Task: estimate the r2SCAN+rVV10 with HSE06 band edges result for F on Se's site in Ge2SeS (Pmc21) (in the growth that favours it most).
Answer: formation energy with the Fermi level at midgap 1.21 eV

Task: estimate the DFT-r2SCAN result for the (110) surface of V5Si3 (I4/mcm) (ending in half a plane of Si over 2 V).
Answer: WF 4.51 eV

Q: What does DFT-r2SCAN give for a statistically disordered mixed crystal of Mg0.733Pt0.267S (Fm-3m, cubic) (remark: The cell didn't keep the structure that is given, since its atoms lie 0.33 Å (rms) from their sites, so its values are those of a distorted form)?
A: The formation energy is -1.18 eV atom⁻¹.

Q: What does DFT-r2SCAN give for a (0 0 1) slab of RuIn3 (P42/mnm, tetragonal) (In-terminated, with In beneath, from the bulk band edges)?
A: The electron affinity (EA) is 3.50 eV.

Q: What does r2SCAN with HSE06 band edges give for Mg on In's site in AgMg2InS4 (I-42m)?
A: The trap level Et − Ev (0/−) is 0.67 eV and the trap depth Ec − Et (0/−) is 2.15 eV.

Q: What does DFT-r2SCAN give for a statistically disordered mixed crystal of V0.5Sc0.5B2 (P6/mmm, hexagonal)?
A: The formation energy is -0.85 eV atom⁻¹.

Q: What does DFT-r2SCAN give for a (1 0 3) slab of Ba2PdO2F2 (I4/mmm, tetragonal) (terminated by a half-occupied layer of O, with F beneath)?
A: The surface energy is 0.67 J/m².

Q: What does DFT-HSE06 give for arsenic-site selenium (SeAs) in wurtzite InAs (P63mc, hexagonal)?
A: The trap level Et − Ev (+/0) is 0.47 eV and the trap depth Ec − Et (+/0) is 0.00 eV.

Q: What does r2SCAN on a learned potential's paths give for Mg migration by the interstitial mechanism in Mg5In2 (Ibam) (path: the easiest that leads in all three directions)?
A: The Em (3D) is 0.72 eV.

Task: estimate the r2SCAN with HSE06 band edges result for aluminum-site magnesium (MgAl) in Zn2AlO2N (Cmc21, orthorhombic) (in equilibrium with the phases into which the crystal would decompose) (remark: further charges may be stable).
Answer: formation energy with the Fermi level at midgap 2.26 eV

Q: What does DFT-r2SCAN give for a (2 0 1) slab of Ca2GeB2O7 (P-421m, tetragonal) (O-terminated, with O, O and B beneath, from the bulk band edges)?
A: The VBM depth below vacuum is 6.27 eV.

Q: What does r2SCAN+rVV10 give for AgHI2 (Pccm, orthorhombic)?
A: The dNN(H–I) is 1.93 angstrom and the dNN(Ag–I) is 2.84 angstrom.

Task: estimate the DFT-r2SCAN result for CaCu5-type LaCo5 (P6/mmm, hexagonal).
Answer: average volume per atom 14.7 Å^3/atom
Experiment gives LaCo5 (P6/mmm) a volume of 14.96 Å³/atom (diffraction).

Q: What does DFT-r2SCAN give for a (11-20) slab of 3R β-CuSCN (R3m, rhombohedral) (CuSCN-terminated, with CuSCN beneath, from the bulk band edges)?
A: The electron affinity (EA) is 2.50 eV.

Task: estimate the DFT-HSE06 result for the scandium–yttrium complex (ScHf–YZr) in ordered Hf0.5Zr0.5O2 (Pc, monoclinic) (an ordered alloy) (remark: the host may rearrange around Sc_Hf–Y_Zr(+2)).
Answer: total spin moment for q = +2 2 μB

Q: What does DFT-r2SCAN give for the (010) surface of GeB3 (Imma) (ending in half a plane of Ge over Ge)?
A: The outward relaxation of surface Ge atoms relative to the slab center is -0.68 angstrom.

Q: What does DD-RSH-CAM give for lithium-site titanium (TiLi) in trigonal LiNbO3 (remark: further charges may be stable)?
A: The trap level Et − Ev (3+/2+) is 3.95 eV, the trap depth Ec − Et (3+/2+) is 2.25 eV, the trap level Et − Ev (2+/+) is 4.95 eV and the trap depth Ec − Et (2+/+) is 1.25 eV.

Task: estimate the DFT-r2SCAN result for a (10-10) slab of LaCuIn (P-62m, hexagonal) (La-terminated, with Cu beneath).
Answer: outward relaxation of surface La atoms relative to the slab center -0.19 angstrom

Q: What does DFT-r2SCAN give for a (0 0 1) slab of Cu2HgO4 (I41/amd, tetragonal) (terminated by a half-occupied layer of Hg, with 2 O beneath)?
A: The surface energy is 0.70 J/m².

Q: What does DFT-r2SCAN give for the (0001) surface of Ti2S3 (R-3) (ending in half a plane of Ti over 3 S)?
A: The WF is 3.61 eV.

Task: estimate the r2SCAN with HSE06 band edges result for an antimony vacancy defect (VSb) in Y3Cu3Sb4 (I-43d, cubic).
Answer: trap level Et − Ev (0/−) 0.27 eV and trap depth Ec − Et (0/−) 0.36 eV

Q: What does DFT-HSE06 give for a (3 1 -1) slab of Ca2V3O8 (C2/m, monoclinic) (terminated by 2 O, with VO beneath, from the bulk band edges)?
A: The VBM depth below vacuum is 6.15 eV.

Task: estimate the DFT-r2SCAN result for a (1 0 0) slab of B19 MoRh (MoRh-terminated, with MoRh beneath).
Answer: WF 4.67 eV

Task: estimate the DFT-HSE06 result for a (0 0 1) slab of thenardite (Na2SO4) (terminated by 2 O, with Na2S beneath, from the bulk band edges).
Answer: VBM depth below vacuum 8.29 eV

Q: What does DFT-r2SCAN give for a (0001) slab of Y3IrCu2Al3 (P-62m, hexagonal) (Cu2Al3-terminated, with Y3Ir beneath)?
A: The WF is 4.16 eV.

Q: What does DFT-r2SCAN give for a (0 0 1) slab of SmTiO3Cl (C2/m, monoclinic) (Cl-terminated, with Sm beneath) (remark: 4f levels left out)?
A: The computed Eg(surface) is 3.76 eV.

Q: What does DFT-HSE06 give for the (010) surface of AgHg2BS4 (Pmn21) (ending in 2 S over 2 Hg, from the bulk band edges)?
A: The VBM depth below vacuum is 6.38 eV.

Task: estimate the DFT-r2SCAN result for a (1 1 -1) slab of CsSbO2 (C2/c, monoclinic) (O-terminated, with Sb beneath).
Answer: half the trace of the surface stress tensor (tensile positive) -0.4 N/m

Q: What does r2SCAN+rVV10 give for a (0 1 0) slab of black P (Cmce, orthorhombic) (P-terminated, with P beneath)?
A: The cleavage energy is 26.9 meV Å⁻² and the half the trace of the surface stress tensor (tensile positive) is -0.2 N/m.

Task: estimate the r2SCAN with HSE06 band edges result for nitrogen-site silicon (SiN) in K3P6N11 (P4132, cubic) (site 12d at 0.12 0.2 0.45).
Answer: ZPL (h⁺ capture at q = -1) 2.80 eV, reorganization energy for hole capture by the q = -1 defect 0.70 eV, mean energy of the phonons coupled to hole capture by a centre of charge -1 89 meV, Huang–Rhys factor S (lower bound, hole capture, q = -1) 7.9, classical hole capture barrier (q = -1) 1.57 eV and emission maximum assuming radiative hole capture by a center of charge -1 2.10 eV

Q: What does DFT-r2SCAN give for a neutral germanium vacancy defect (VGe) in Fe3SnGe2 (P6/mmm, hexagonal) (Ge-rich) (remark: ends as Fe on Ge's site beside a vacancy of Fe)?
A: The formation energy without structural relaxation is 2.11 eV and the change in total magnetic moment is 0.8 μB.

Q: What does DFT-HSE06 give for a (10-11) slab of BaSrTeSe (R3m, rhombohedral) (terminated by a half-occupied layer of Ba, with Te beneath, from the bulk band edges)?
A: The electron affinity (EA) is 1.90 eV.